DFT results

[vdW-DF2] Bi2ScLuO6 (space group No. 156): computed minimum direct energy gap = 1.396 eV
[GLLB-SC] GeSi3 (space group No. 156), +2.4% biaxial strain in the (0001) plane, other dimensions held: direction-averaged hole mass mh (harmonic mean) = 0.203 m0
[PBE] Sn2BiTaO6 (space group Pmm2): electron effective mass m* = 0.62 m0
[PBEsol] Al2AsSb (space group No. 115): formation energy per atom = -0.25 eV per atom
[PBEsol] KCr3O8 (space group C2/m), +1% uniaxial strain along [001]: longest Cr–neighbour distance in the first coordination sphere = 1.921 angstrom, mean strain normal to the load axis = -0.114 %
[r2SCAN] HfTiS2Se2, nanosheet, +0.5% uniaxial strain along a shortest lattice vector: in-plane transverse strain = -0.140 %
[PBEsol] β-Sn3N4 (space group No. 176): Hill shear modulus = 31.26 GPa, isotropic Young's modulus in the Voigt–Reuss–Hill (VRH) scheme = 85.91 GPa, single-crystal elastic constant C11 = 141.4 GPa, single-crystal elastic constant C12 = 107.6 GPa, single-crystal elastic constant C13 = 70.73 GPa, single-crystal elastic constant C33 = 256.1 GPa; vs observed: Sn3N4 (γ, spinel, Fd-3m): shear modulus = 64 GPa (nanoindentation)
[PBEsol] PdPt3Si4 (space group No. 38), +2% uniaxial strain along [010], other dimensions held: nearest-neighbor distance averaged over all atoms = 2.436 angstrom, minimum first-shell distance around Pd = 2.442 angstrom, longest Pd–neighbour distance in the first coordination sphere = 2.566 angstrom
[GW (G0W0@PBE)] HfZrO4 (space group No. 7), at 16 GPa: computed electronic band gap = 5.96 eV
[PBE+D3(BJ)] AlP3N4 (space group Imm2) (remark: doubtful): formation energy per atom = 0.06 eV per atom
[PBE] TaNb3As2P2 (space group No. 8): formation energy per atom = -0.84 eV per atom
[MACE-MPA-0 (machine-learned potential)] KBaZrNbO6 (space group No. 216) (remark: without LO-TO splitting): maximum zone-center phonon frequency (no LO-TO splitting) = 791 cm-1
[r2SCAN] ScPb2NbO6 (space group No. 25) (remark: doubtful): direction-averaged hole mass mh (harmonic mean) = 0.598 m0
[PBE] cubic GaP, -1.2% biaxial strain in the (001) plane: low-frequency dielectric constant = 12.7; vs observed: unstrained GaP (zincblende, F-43m): static permittivity = 11.1 (300 K)
[r²SCAN+rVV10] BN (space group P-6m2), +3% biaxial strain in the (0001) plane (remark: without LO-TO splitting): maximum zone-center phonon frequency (no LO-TO splitting) = 1208 cm-1; vs observed: unstrained BN (hexagonal, AA' stacking, P63/mmc): highest zone-centre phonon = 1366 cm⁻¹ (Raman spectroscopy)
[PET-MAD-S 1.6 (machine-learned potential)] TaNb2C3 (space group No. 187): formation energy per atom = -0.59 eV per atom